Compound & Symmetry & System & Method & Atomic volume [A^3/atom] & experiment \\
\hline
cubic perovskite cesium lead fluoride & - & -0.75% uniaxial strain along [001] & PBEsol & 22.1 & unstrained CsPbF3 (Pm-3m): volume 21.77 Å³/atom (diffraction) \\
SnGeSTe & R3m & -3.6% biaxial strain in the (0001) plane & rev-vdW-DF2 & 26.8 & - \\
GaTi2 & P63/mmc & - & LDA & 15.0 & volume 16.15 Å³/atom (diffraction) \\
ReMo3S5Se3 & Pm & +2% uniaxial strain along [010] & PBE+D3(BJ) & 18.3 & - \\
PtTe2 (platinum ditelluride) & P-3m1 & - & optB88-vdW & 25.9 & volume 24.43 Å³/atom (diffraction) \\
PbAlIn2Sr2 & P3m1 & +2.4% uniaxial strain along [1-100] & LDA & 28.0 & - \\
Zn4CdSe5 & I-4m2 & - & PBE+D3 & 24.0 & - \\
BiCa4I5 & I4/mmm & - & PET-OMAD-S+D3(BJ) (machine-learned potential) & 37.8 & - \\